With SevenNet-l3i5 (machine-learned potential), we obtain for ScHfAu₄Si₂ (Amm2) (-2.4% biaxial strain in the (001) plane) an energy difference ΔE with respect to the unstrained lattice of 9.730 meV atom⁻¹ and an average of the two in-plane principal stresses (tension taken as positive) of -3.664 GPa.
With DFT-r2SCAN, we obtain for MgRhCo₂C (P4/mmm) (+2.25% biaxial strain in the (001) plane, other dimensions held) a N(E) within ~0.2 eV of EF of 0.503 states/eV per atom, a spin polarization near EF of -15.80 % and a largest local magnetic moment (spin contribution) of 1.407 μ_B.
Calculations on Fe₂NiPt (P4/mmm) with SCAN+rVV10 yield a net magnetic moment μ of 1.76 μB/atom.
With DFT-PBEsol, we obtain for NbS (P63/mmc) (started as wurtzite) a cell volume per atom of 18.4 Å³/atom. Experiment gives NbS (P-6m2) a volume of 15.55 Å³/atom (diffraction).
Calculations on MnAl2PbO6 (R3) with GAM (remark: not the ground state) yield a net magnetic moment μ of 0.30 μB/atom.
With HSE06+D3(BJ), we obtain for Se (C2/c) (at 2 GPa) a calculated minimum direct band gap of 1.105 eV. As measured, Se (P3221) at ambient pressure has a smallest direct gap of 1.95 eV (at an unstated temperature).
Calculations on CrMo2C2 (R-3m) (on the lattice of VMo2C2) with DFT-HSE06 yield a calculated bandgap of 0.00 eV.
Calculations on Sr5Cd (P4/mmm) with DFT-PBEsol yield a wavenumber of the lowest-lying optical phonon at the Brillouin zone centre (negative if imaginary) of 36.66 cm^-1.
Calculations on Fe₂Pt₂Ni₃ (Cmmm) with DFT-PBEsol yield a cell volume per atom of 12.2 Å³/atom.
With WC, we obtain for TiMnFe₄ (F4̄3m) a net magnetic moment μ of 1.69 μB/atom.
With DFT-r2SCAN, we obtain for SrIr₂Si₂ (I4/mmm) (+3% uniaxial strain along [100], other dimensions held) a calculated bandgap of 0.00 eV.
Calculations on CoPd₅ (P6̄m2) (-0.8% biaxial strain in the (0001) plane) with PBEsol+DMFT yield a maximum PM-phase persistent d-shell moment of 1.833 μ_B and a maximum short-time (τ = 0) d-shell moment of 2.027 μ_B.
Calculations on CrP2 (P63/mmc) with B3LYP yield a cell volume per atom of 14.7 Å³/atom.
Calculations on Zr₂HfRh₃ (Immm) with DFT-r2SCAN yield a N(E) within ~0.2 eV of EF of 0.439 states/eV per atom.
Calculations on Cu₂Sn (P6₃/mmc) with DFT-HSE06 (remark: doubtful: it includes the strain energy of another functional's geometry) yield a formation energy from the elements of 0.10 eV/atom.
Calculations on C₆H₁₇SbN₂O₅ (P1̄) with DFT-r2SCAN yield a calculated minimum direct band gap of 3.155 eV.